Li2HfF6 (P-31m): calculated and measured properties

Lattice constant c. Measurements give 4.637 Å (Li2ZrF6 type) and 4.645 Å (293 K, diffraction). Calculations give 4.605 Å with GGA-PBEsol, 4.668 Å with GGA-PBE, 4.649 Å with HSE06 and 4.62 Å with r²SCAN.

Volume. Experiment gives 11.06 Å³/atom (293 K, diffraction). Calculations give 11.12 Å³/atom with HSE06, 10.68 Å³/atom with r²SCAN0, 10.68 Å³/atom with r²SCAN+rVV10, 10.22 Å³/atom with LDA, 10.92 Å³/atom with PET-OMAD-S (machine-learned potential), 11.38 Å³/atom with PET-OMat-S (machine-learned potential), 10.97 Å³/atom with vdW-DF3-opt2, 10.85 Å³/atom with r²SCAN, 10.87 Å³/atom with GGA-PBEsol, 11.11 Å³/atom with rev-vdW-DF2, 10.99 Å³/atom with HISS+SOC, 11.2 Å³/atom with WC, 10.7 Å³/atom with LAK and 11.47 Å³/atom with GGA-PBE.

Lattice constant a. Experiment gives 4.975 Å (293 K, diffraction) and 4.969 Å (Li2ZrF6 type). Calculations give 5.03 Å with GGA-PBE, 4.952 Å with GGA-PBEsol, 4.986 Å with HSE06 and 4.942 Å with r²SCAN.